Calculated properties

ordered Sn₀.₂₅Ge₀.₂₅Si₀.₅O₂ (space group Pm, #6) ((2+2) SL) was studied in DFT-PBEsol, where its atomic volume equals 9.3 A^3/atom. Within DFT (LDA), K2PtS2 (space group Immm) is found to have an atomic volume of 22.6 A^3/atom. Experimentally, it has a volume of 23.82 Å³/atom (diffraction). Within DFT-PBEsol, TiVCo₄Sn₂ (space group P4/mmm, #123) ((1+1) SL) is found to have an atomic volume of 13.3 A^3/atom. ordered Mg₀.₅Zn₀.₅S₀.₂₅Se₀.₅Te₀.₂₅ (space group Fmm2, #42) ((1+1) SL) was studied in MACE-MPA-0 (machine-learned potential), where its atomic volume equals 26.0 A^3/atom.